Calculated properties

Hf2PbSiO8 [Cmm2] by MACE-MPA-0 (machine-learned potential) -> shear modulus (VRH average) 90.44 GPa, E_VRH 233.7 GPa, νH 0.292, aggregate compressional wave velocity VP 6.055 km/s, speed of sound (shear waves, polycrystal) 3.283 km/s, Debye temperature ΘD from the average sound velocity 478.0 K
VW2C2N [Amm2] by DFT-PBEsol -> bulk elastic modulus 382 GPa
Cd5SSeTe3 [R3m], -1.6% uniaxial deformation along [0001] by Stillinger-Weber (force field) -> strain-induced change in total energy 1.783 meV atom⁻¹, uniaxial normal stress (compression negative) -1.157 GPa
MgY3O [Pm-3m], with the lattice vectors of MgLa3O by DFT-r2SCAN -> calculated band gap 0.00 eV
PtZn2Al [P6_3/mmc] by BLYP -> DOS within ~0.2 eV of EF 0.214 states/eV per atom
elemental ruthenium, -2% uniaxial deformation along [1-100] by DFT-r2SCAN -> mean atomic volume 13.3 Å³/atom [experiment: unstrained Ru (P63/mmc): volume = 13.57 Å³/atom (diffraction)]
SrCaBiBr [R3m] by DFT-r2SCAN -> heat of formation -1.58 eV/atom
Pb2TiS3Se3 [P3m1] by rVV10 -> heat of formation -0.41 eV/atom
Li4HfPtO6 [C2] by DFT-HSE06 -> mean atomic volume 9.5 Å³/atom
Ba2LaPdO6 [Fm-3m] by DFT-r2SCAN -> mean atomic volume 15.7 Å³/atom
Ti2V2CN3 [Pm] by DFT-PBEsol (remark: without LO-TO splitting) -> maximum zone-center phonon frequency (no LO-TO splitting) 741 cm⁻¹
Cd3HgZn3Te7 [R3m] by DFT-PBEsol (remark: doubtful: the gap is so narrow that the bands may be inverted) -> hole effective mass (harmonic mean over directions) 0.116 m₀
Ge3Si5 [R3m], +0.8% uniaxial strain along [0001] by DFT-r2SCAN -> wavenumber of the lowest-lying optical phonon at the Brillouin zone centre (negative if imaginary) 64.66 cm⁻¹
Lu2PdAg [P4/mmm], uniaxial ε_[110] = +1.5%, ε⊥ = 0 by DFT (LDA) (remark: doubtful) -> DOS within ~0.2 eV of EF 0.584 states/eV per atom, avg. Fermi velocity vF 6.429 10⁵ m/s
Rh3In4 [Cmmm] by DFT-HSE06 (remark: doubtful: it includes the strain energy of another functional's geometry) -> heat of formation -0.61 eV/atom
Cs2LaLuS4 [P-3m1] by r2SCAN+D3(BJ)-ATM -> heat of formation -2.19 eV/atom
TiPd4 [I4/m] by EAM (force field) -> bulk elastic modulus 151 GPa
Ta2AgCu [P4mm] by DFT-PBEsol -> DOS within ~0.2 eV of EF 0.865 states/eV per atom, avg. Fermi velocity vF 3.697 10⁵ m/s, Drude ħω_p (rms average over x, y and z) 5.146 eV, basal-plane Drude plasma energy ħω_p 5.672 eV, Drude plasma energy ħω_p along the c axis 3.886 eV, orientation-averaged ρλ product 8.577 10⁻¹⁶ Ω m²
Pd2InF8 [C2/m], +0.5% uniaxial deformation along [010] by DFT (LDA) -> DOS within ~0.4 eV of EF 0.259 states/eV per atom, strain-induced change in total energy 0.126 meV atom⁻¹, uniaxial normal stress (compression negative) 0.594 GPa
NbAu3 [P4/mmm] by vdW-DF3-opt2 -> DOS within ~0.2 eV of EF 0.570 states/eV per atom, avg. Fermi velocity vF 5.938 10⁵ m/s
CoNiAgCu [Pmm2] by EAM (force field) -> mean atomic volume 13.1 Å³/atom
InSn [P4/mmm], +1% uniaxial deformation along [100] by r2SCAN+SOC -> calculated band gap 0.00 eV [experiment: unstrained InSn (phase not stated): band gap = 0 eV (a metal, no gap)]
Be2Cd2SeS3 [Pm] by DFT-HSE06 -> calculated smallest valence-to-conduction band gap at the same k-point 3.039 eV
Sr4ZnCuO6 [C2/m] by DFT-r2SCAN -> density 5.415 g/cm^3, mean nearest-neighbour distance 2.146 angstrom, lattice constant a 5.276 angstrom, cell length b 12.78 angstrom, c 5.275 angstrom, β (conventional cell) 97.25 deg